{"formula": "C₂Ge₂NbSi₃", "sg": "P3m1", "xc": "LDA", "volume [Å^3/atom]": 14.2}
{"formula": "HfN₅V₄", "sg": "Immm", "case": "in the HfTi₄N₅ lattice", "xc": "r²SCAN", "N(E) within ~0.2 eV of EF [states/eV per atom]": 0.720}
{"formula": "half-Heusler CdLiP", "xc": "GW (G0W0@PBEsol)", "theoretical E_gap [eV]": 1.19, "measured": "band gap 1.3 eV (half-Heusler)"}
{"formula": "S₃Se₂Zn₅", "sg": "I4̄m2", "xc": "r²SCAN", "theoretical E_gap [eV]": 2.24}
{"formula": "Cs2Pb2Cl3Br3", "sg": "P-4m2", "case": "at 1 GPa", "xc": "PET-MAD-S 1.6 (machine-learned potential)", "volume [Å^3/atom]": 37.7}
{"formula": "Hf₃N₄Zr₃", "sg": "C2/m", "case": "uniaxial strain ε = -1.5% along [001]", "xc": "GGA-PBE", "d_max from Zr to its first coordination shell [angstrom]": 2.291, "average strain perpendicular to the loading direction [%]": 0.370}
{"formula": "AlAs₃Ga₂", "sg": "Imm2", "xc": "GLLB-SC", "me* [m_0]": 0.08}
{"formula": "MoW", "sg": "Cmmm", "case": "uniaxial strain ε = -1.6% along [001]", "xc": "EAM (force field)", "remark": "without LO-TO splitting", "highest phonon wavenumber at q = 0 (without LO–TO splitting) [cm^-1]": 276}
{"formula": "AlGaNi₂", "sg": "Fm3̄m", "xc": "GGA-PBEsol", "volume [Å^3/atom]": 11.8}
{"formula": "MgCdZrGeO6", "sg": "R3", "xc": "r²SCAN", "hole effective mass mh* harmonically averaged over directions [m_0]": 1.952}
{"formula": "Al₃As₂P", "sg": "Imm2", "case": "in the Ga₃PAs₂ lattice", "xc": "PET-OMat-S (machine-learned potential)", "shear modulus (VRH average) [GPa]": 41.42, "VRH Young's modulus [GPa]": 103.7, "ν (Hill average)": 0.251, "longitudinal acoustic velocity (polycrystalline average) [km/s]": 6.262, "speed of sound (shear waves, polycrystal) [km/s]": 3.609, "Debye temperature from elastic wave velocities [K]": 420.9}
{"formula": "Mg2ZrTiO6", "sg": "P4/mmm", "xc": "GGA-PBE", "me* [m_0]": 0.26}
{"formula": "STe₂Zn₃", "sg": "C222", "case": "ε_biax = +1.2% in the (001) plane", "xc": "GGA-PBEsol", "cell length a [angstrom]": 5.903, "unit-cell edge length b [angstrom]": 17.64, "unit cell dimension c [angstrom]": 5.738, "crystallographic density Dx [g/cm^3]": 5.373, "nearest-neighbor distance averaged over all atoms [angstrom]": 2.457, "minimum first-shell distance around Zn [angstrom]": 2.380}
{"formula": "A7 antimony", "case": "shear strain of +6.75% between the [0001] and [11̄00] directions", "xc": "GGA-PBEsol", "remark": "without LO-TO splitting", "highest phonon wavenumber at q = 0 (without LO–TO splitting) [cm^-1]": 132, "measured": "unstrained Sb (rhombohedral beta-phase (grey arsenic type), R-3m): highest zone-centre phonon 149.2 cm⁻¹ (Raman spectroscopy)"}
{"formula": "sylvite (potassium chloride)", "xc": "HSE06@PBE", "theoretical E_gap [eV]": 6.55, "measured": "band gap 8.7 eV (rock salt, mostly low-temperature values)"}
{"formula": "Ge₂S₂SeSn₂Te", "sg": "Pm", "case": "uniaxial strain ε = -0.8% along [001]", "xc": "rev-vdW-DF2", "d_max from Te to its first coordination shell [angstrom]": 2.919, "average strain perpendicular to the loading direction [%]": 0.196}